Computed values

Nb3Ir2NiZnAl2 [Amm2] | HSE06 | formation energy per atom -0.6 eV atom⁻¹
InNi$_5$Te [P4/mmm, no. 123] | WC | density of states N(E) averaged over approximately E$_F$ ± 0.2 eV 0.601 states/eV per atom
Ag$_2$Na$_2$Cl$_3$Br [P4/mmm, no. 123] | r²SCAN+D3(BJ)-ATM | direction-averaged hole mass m$_h$ (harmonic mean) 0.592 m₀ | ω$_{max}$(Γ) of the simulation cell 216.4 cm⁻¹ | mixing enthalpy with respect to Pm-3m Na$_4$Cl$_3$Br and Pm-3m Ag$_4$Cl$_3$Br 7.109 meV/atom
TiZr$_2$WN$_4$ [Pmm2, no. 25] | r2SCAN | volume per atom 11 Å^3/atom
AlGa$_3$P$_2$Sb$_2$ [R3m, no. 160] | r2SCAN | formation energy per atom -0.3 eV atom⁻¹
ε-InSe [P-6m2] | r²SCAN+D3(BJ) | calculated energy gap 0.8 eV [observed: band gap 1.31 eV (4 K, near-band-edge photoluminescence peak)]
GaInO$_3$ II, -0.75% uniaxial strain along [11-20] | HSE06 | calculated energy gap 3.3 eV [observed: unstrained GaInO3 (β-Ga2O3 type, C2/m): band gap 3.3 eV (approximate)]
LuMg$_3$ [Fm-3m, no. 225] | SOGGA (remark: without LO-TO splitting) | ω$_{max}$(Γ) 246 cm⁻¹
SbTe$_3$ [P4/mmm, no. 123] | PET-MAD-S 1.6 (machine-learned potential) | lowest optical-branch frequency at the BZ center (negative for an imaginary mode) -40.76 cm⁻¹
NiRu$_2$ [I4/mmm, no. 139] | optB86b-vdW | calculated energy gap 0.0 eV
Ta4RhAu3 [I4/mmm] | r2SCAN | density of states N(E) averaged over approximately E$_F$ ± 0.4 eV 0.612 states/eV per atom | ω$_{max}$(Γ) of the simulation cell 195.3 cm⁻¹ | mixing enthalpy with respect to P4/mmm TaRh and P4/mmm TaAu -1.791 meV/atom
CaSrO$_2$ [R-3m, no. 166] | PET-OMat-S+D3(BJ) (machine-learned potential) | lowest optical-branch frequency at the BZ center (negative for an imaginary mode) 138.7 cm⁻¹ | directionally averaged lattice thermal conductivity κ$_L$ at 300 K 8.865 W/(m K) | lattice thermal conductivity perpendicular to the c axis at 300 K 8.969 W/(m K) | c-axis component of the lattice thermal conductivity tensor at 300 K 8.656 W/(m K) | orientation-averaged phonon thermal conductivity at 300 K for isotopically pure material 8.926 W/(m K)
In$_5$PSb$_4$ [R3m, no. 160], +1.5% biaxial strain in the (0001) plane | HISS | volume per atom 33 Å^3/atom
TaNiCuAl [F-43m] | mBEEF | volume per atom 13 Å^3/atom
InLiSeTe [R3m, no. 160] | r2SCAN | electron effective mass 0.15 m₀
LaNaTe$_2$ [R-3m, no. 166] | WC | electron effective mass 0.51 m₀
TiGeSi [F222, no. 22] | r2SCAN | formation energy per atom -0.4 eV atom⁻¹
ZnPtMg$_2$ [P4/mmm, no. 123] | PET-MAD-S 1.6 (machine-learned potential) | lowest optical-branch frequency at the BZ center (negative for an imaginary mode) 78.88 cm⁻¹
Ni$_2$Zr$_2$Ca [I4/mmm, no. 139] | PBEsol | single-crystal elastic constant C33 104.2 GPa | single-crystal elastic constant C44 32.65 GPa | ν (Hill average) 0.327 | longitudinal sound speed in the polycrystalline material 4.960 km s⁻¹ | polycrystalline transverse sound velocity 2.513 km s⁻¹ | Θ$_D$ (elastic) 310.5 K
CdSrC$_2$N$_4$ [P2/m, no. 10] | PBEsol | directionally averaged lattice thermal conductivity κ$_L$ at 300 K 2.646 W/(m K) | orientation-averaged phonon thermal conductivity at 300 K for isotopically pure material 2.650 W/(m K)
rhombohedral Al$_4$C$_3$ | PBEsol on HSE06 bands with spin–orbit coupling | in-plane (ab) hole mobility at 300 K 29.93 cm²/(V s) | mobility of holes in the c direction at 300 K 11.50 cm²/(V s) | hole mobility along the stress direction at 300 K 29.93 cm²/(V s) | average μ$_h$ normal to the stress axis at 300 K 20.71 cm²/(V s)
Nb3Mo3AgAl [Pmm2] | r2SCAN | density of states N(E) averaged over approximately E$_F$ ± 0.2 eV 1.073 states/eV per atom
AlMo$_2$TiC$_2$ [P6$_3$/mmc, no. 194] | LDA | density of states N(E) averaged over approximately E$_F$ ± 0.4 eV 0.434 states/eV per atom
CsPS$_3$ [Immm, no. 71] | PBEsol | volume per atom 30 Å^3/atom
Ag$_3$ZnCa$_6$Ba$_2$ [I4mm, no. 107] | r²SCAN+SOC (remark: doubtful: it includes the strain energy of another functional's geometry) | formation energy per atom -0.2 eV atom⁻¹
HgCdTe$_2$ [R3m, no. 160] | GAM | volume per atom 39 Å^3/atom
CdCaSrS$_3$ [C2/c, no. 15] | MACE-MPA-0+D3(BJ) (machine-learned potential) (remark: without LO-TO splitting) | ω$_{max}$(Γ) 276 cm⁻¹
InAuTe$_4$ [C2/m, no. 12], +1.5% biaxial strain in the (001) plane | r2SCAN (remark: without LO-TO splitting) | ω$_{max}$(Γ) 182 cm⁻¹
Pt$_6$NbTa$_2$Mg$_3$ [Cmmm, no. 65] | HSEsol | volume per atom 15 Å^3/atom
TiBiO$_3$ [R-3c, no. 167] | PBEsol+SOC | density of states N(E) averaged over approximately E$_F$ ± 0.2 eV 0.481 states/eV per atom
Au$_2$Pd$_3$Zr [Cmmm, no. 65], +2% biaxial strain in the (001) plane, other dimensions held | HSE06 | calculated energy gap 0.0 eV
Hf2CuB2 [Cmmm] | r2SCAN | D$_{calc}$ 11.60 g/cc | mean distance to the closest neighbouring atom 2.198 Å | cell parameter a 3.134 Å | cell length b 11.62 Å | c lattice constant 3.477 Å | mean Hf-site bond distance (CN = 6) 2.492 Å